Task: estimate the PBEsol result for orthorhombic NiGe in Pnma (+0.8% biaxial strain in the (010) plane) (remark: without LO-TO splitting).
Answer: top zone-centre optical mode 277 cm⁻¹

Q: What does PET-MAD-S 1.6 (machine-learned potential) give for Zn$_4$MgSr in P6/mmm (remark: without LO-TO splitting)?
A: The top zone-centre optical mode is 245 cm⁻¹.

Q: What does PET-OMAD-S (machine-learned potential) give for IrSrGe$_2$ in R-3m ((0001) biaxial strain, ε$_∥$ = +2.25%, ε$_⊥$ = 0) (remark: without LO-TO splitting)?
A: The top zone-centre optical mode is 173 cm⁻¹.

Task: estimate the r2SCAN result for InAg$_2$LaO$_4$ in P-3m1 (remark: without LO-TO splitting).
Answer: top zone-centre optical mode 629 cm⁻¹

Q: What does vdW-DF2 give for PbSnSSe in R3m (+1.6% uniaxial strain along [1-100]) (remark: doubtful: the cells may differ in a second way, such as a distortion that only some of them made, so their differences needn't come from the stated change; without LO-TO splitting)?
A: The top zone-centre optical mode is 214 cm⁻¹.

Q: What does PET-OMAD-S (machine-learned potential) give for BiInY$_6$O$_2$ in Fm-3m (uniaxial [110] strain of +1%) (remark: without LO-TO splitting)?
A: The top zone-centre optical mode is 420 cm⁻¹.

Q: What does HSE06 give for TiV3C2P2 in P3m1 (remark: without LO-TO splitting)?
A: The top zone-centre optical mode is 660 cm⁻¹.

Task: estimate the r2SCAN result for Na$_4$KBr$_5$ in R-3m (in the KNa$_4$Cl$_5$ lattice) (remark: without LO-TO splitting).
Answer: top zone-centre optical mode 241 cm⁻¹

Q: What does SevenNet-l3i5 (machine-learned potential) give for Ba2PdGa in R3m (remark: without LO-TO splitting)?
A: The top zone-centre optical mode is 131 cm⁻¹.

When GeO2 (rutile, P42/mnm) is measured, the highest zone-centre phonon is 870 cm⁻¹ (single crystal, nonpolarized backscattering Raman).
Q: What does PBEsol give for α-PbO2-type GeO2 in Pbcn (remark: without LO-TO splitting)?
A: The top zone-centre optical mode is 784 cm⁻¹.

Task: estimate the HSE06+D3(BJ) result for Zr2SiAsTe2 in P-4m2 (+0.75% biaxial strain in the (001) plane) (remark: without LO-TO splitting).
Answer: top zone-centre optical mode 358 cm⁻¹

Q: What does HSE06 give for ZnHgCd$_2$Se$_3$S in Pmm2 (remark: without LO-TO splitting)?
A: The top zone-centre optical mode is 264 cm⁻¹.

Q: What does HSE06 give for Hg$_2$Mg$_3$Te$_5$ in R3m (at p = 2 GPa) (remark: without LO-TO splitting)?
A: The top zone-centre optical mode is 287 cm⁻¹.

Task: estimate the MACE-MPA-0 (machine-learned potential) result for BiAlCd$_2$O$_6$ in R3 (remark: without LO-TO splitting).
Answer: top zone-centre optical mode 589 cm⁻¹

Q: What does r2SCAN give for ScGe$_2$SbSe$_5$ in Cm (remark: without LO-TO splitting)?
A: The top zone-centre optical mode is 239 cm⁻¹.

Q: What does PET-MAD-S 1.6 (machine-learned potential) give for Ru$_3$Hf$_2$Zr in P4/mmm (remark: without LO-TO splitting)?
A: The top zone-centre optical mode is 231 cm⁻¹.

Task: estimate the MACE-MPA-0 (machine-learned potential) result for WAlB4 in P6/mmm (remark: without LO-TO splitting).
Answer: top zone-centre optical mode 872 cm⁻¹

Q: What does HSE06 give for Cu$_2$AgIr in P4/mmm (remark: without LO-TO splitting)?
A: The top zone-centre optical mode is 214 cm⁻¹.

When unstrained PbO2 (P42/mnm) is measured, the highest zone-centre phonon is 653 cm⁻¹ (Raman).
Q: What does LDA give for plumbic oxide in I4$_1$/amd ((100) biaxial strain, ε = +3%) (remark: without LO-TO splitting)?
A: The top zone-centre optical mode is 676 cm⁻¹.

Task: estimate the PET-OMAD-S (machine-learned potential) result for GaAlCu$_4$S$_6$ in Cm (remark: without LO-TO splitting).
Answer: top zone-centre optical mode 429 cm⁻¹

Task: estimate the r2SCAN+D4 result for SrBaO$_4$ in Cmmm ((100) biaxial strain, ε = -0.5%) (remark: without LO-TO splitting).
Answer: top zone-centre optical mode 936 cm⁻¹

Q: What does PET-OMat-S (machine-learned potential) give for NbTaVC$_3$ in P4mm (remark: without LO-TO splitting)?
A: The top zone-centre optical mode is 711 cm⁻¹.

Task: estimate the r2SCAN result for BiZnTe in Pmn2$_1$ (in the NiBiTe lattice) (remark: without LO-TO splitting).
Answer: top zone-centre optical mode 222 cm⁻¹

Q: What does HSE03 give for Al$_2$La$_6$O in Fm-3m (remark: without LO-TO splitting)?
A: The top zone-centre optical mode is 289 cm⁻¹.

Task: estimate the LDA result for Pd$_3$Pt in Cmmm (remark: without LO-TO splitting).
Answer: top zone-centre optical mode 243 cm⁻¹

Q: What does r2SCAN give for Sn3GeSi6 in R3m (remark: without LO-TO splitting)?
A: The top zone-centre optical mode is 464 cm⁻¹.

Q: What does LDA give for H$_2$HgNCl in Pmma (+1% [010] uniaxial strain, lateral dimensions fixed) (remark: without LO-TO splitting)?
A: The top zone-centre optical mode is 3116 cm⁻¹.

Q: What does PET-OMat-S (machine-learned potential) give for CoW$_2$Ta$_2$ in I4/mmm (remark: not the ground state; without LO-TO splitting)?
A: The top zone-centre optical mode is 202 cm⁻¹.

Q: What does PET-OMAD-S (machine-learned potential) give for NbVW2 in F-43m (remark: without LO-TO splitting)?
A: The top zone-centre optical mode is 266 cm⁻¹.

Q: What does vdW-DF-cx give for Mg2C in Fm-3m (-1.5% biaxial strain in the (001) plane) (remark: without LO-TO splitting)?
A: The top zone-centre optical mode is 420 cm⁻¹.

Q: What does r2SCAN give for Cd5ZnSSe5 in R3 (+0.5% biaxial strain in the (0001) plane) (remark: without LO-TO splitting)?
A: The top zone-centre optical mode is 267 cm⁻¹.

Task: estimate the PET-MAD-S 1.6 (machine-learned potential) result for Sc2ZnAl3 in R-3m (remark: without LO-TO splitting).
Answer: top zone-centre optical mode 444 cm⁻¹